First-principles data

r2SCAN run on CaMgGe [F-43m] finished: bulk modulus = 45 GPa
r2SCAN+rVV10 run on trigonal Lu2Ge2O5 [P-3m1] finished: energy of formation = -2.25 eV per atom
PBE+D3(BJ) run on trigonal Mo2SSe3 [P3m1], +2% biaxial strain in the (0001) plane finished: hole mass (harmonic mean over directions) = 0.761 m_e, energy relative to the unstrained cell = 10.76 meV/atom, mean in-plane stress, positive in tension = 4.445 GPa
PBE run on trigonal In2AlN2Sb [P3m1] finished: calculated band gap = 0.00 eV
mBJ run on chalcopyrite CuGaSe2 [I-42d] finished: calculated smallest direct gap = 1.040 eV [experiment: band gap 1.65 eV (optical absorption)]
PBEsol run on orthorhombic Cs2Pb2Cl5Br [Cmmm], +4.5% shear strain between [010] and [100] finished: energy relative to the unstrained cell = 0.702 meV/atom, shear stress = 0.141 GPa
PBE0@PBE run on rhombohedral SnSiC2 [R3m], on the lattice of PbSiC2 finished: calculated smallest direct gap = 3.376 eV
r2SCAN run on monoclinic In2Al2As3Sb [Pm] finished: shear modulus (Hill average) = 33.40 GPa, Young's modulus (Hill average) = 84.75 GPa, Poisson's ratio (Hill average) = 0.269, Vickers hardness (empirical estimate) = 5.043 GPa, longitudinal speed of sound in a polycrystal = 4.680 km/s
PBE run on orthorhombic SnGe [Fmmm], +1.2% shear strain between [100] and [010] finished: density of states within about 0.2 eV of the Fermi level = 0.402 states/eV per atom, mean Fermi velocity = 8.797 10⁵ m/s, energy relative to the unstrained cell = 0.370 meV/atom, shear stress = 0.363 GPa
LDA run on tetragonal Sr3GaNbO7 [I4mm], -2% biaxial strain in the (001) plane finished: calculated band gap = 0.47 eV
PBE run on trigonal PbGa2H2 [P-3m1] finished: energy of formation = 0.23 eV per atom
PBE run on WMoGe2Si2 [Cm], -1% biaxial strain in the (010) plane finished: density of states within about 0.4 eV of the Fermi level = 0.192 states/eV per atom, energy relative to the unstrained cell = 3.914 meV/atom, mean in-plane stress, positive in tension = -4.386 GPa
PBE+D3(BJ) run on hexagonal La2O3 [P-3m1], +1.5% biaxial strain in the (0001) plane finished: volume = 16.6 Å³ per atom [experiment: unstrained La2O3 (Ia-3): volume 18.62 Å³/atom (diffraction)]
PBE run on Cd3STe2 [I-4m2], -1% biaxial strain in the (100) plane finished: energy relative to the unstrained cell = 1.505 meV/atom, mean in-plane stress, positive in tension = -0.674 GPa
GFN1-xTB (tight binding) run on orthorhombic RuCo2NiSi8 [Cmmm], at 5 GPa finished: volume = 14.2 Å³ per atom
r2SCAN run on beta-Mn2V2O7 [C2/m], -1.5% uniaxial strain along [100] finished: volume = 12.4 Å³ per atom [experiment: unstrained Mn2V2O7 (C2/m): volume 12.85 Å³/atom (diffraction)]